Calculated properties

- defect chalcopyrite CdGa2Se4: r²SCAN theoretical minimum direct band gap 1.934 eV; vs experiment: smallest direct gap = 2.41 eV (optical absorption)
- ordered Hg0.25Zn0.75S in P3m1, #156, (0001) in-plane biaxial strain of -1.5%: HSE06@PBE theoretical minimum direct band gap 1.712 eV
- MgZnSn2O6 in R3, #146: WC theoretical minimum direct band gap 2.057 eV
- cubic KCdF3 in Pm-3m: GW (G0W0@PBE) theoretical minimum direct band gap 7.975 eV
- B4 MgO, (11-20) in-plane biaxial strain of +3%: HSE06 theoretical minimum direct band gap 5.000 eV; vs experiment: unstrained MgO (Fm-3m): band gap = 7.8 eV
- Cd2ZnTe3 in Imm2, #44, (010) in-plane biaxial strain of -3%: r²SCAN theoretical minimum direct band gap 1.245 eV
- CsMgF3 in Pm-3m, +3% uniaxial strain along [111], other dimensions held: PBE+D3(BJ) theoretical minimum direct band gap 6.615 eV
- ordered Ge1.5Si1.5N4 in C2, #5, (100) in-plane biaxial strain of -3%: PBE theoretical minimum direct band gap 3.129 eV
- CsH2PO4 in P21/m, -4.5% uniaxial strain along [001], other dimensions held: r2SCAN+D3(BJ) theoretical minimum direct band gap 6.308 eV
- cubic CaF2: PBE theoretical minimum direct band gap 7.393 eV; vs experiment: smallest direct gap = 12.1 eV (far-UV reflectance)
- InAl2Sb3 in P3m1, #156: HSE06 theoretical minimum direct band gap 1.472 eV
- ZrS2 in P21/c, #14, (001) in-plane biaxial strain of +2.4%: LDA theoretical minimum direct band gap 0.892 eV